First-principles data

As measured, UCu2Si2 (I4/mmm) has a band gap of 0 eV (a metal, no gap). HSE06 hybrid DFT gives UCu2Si2 in P4/nmm a computed Eg of 0.00 eV.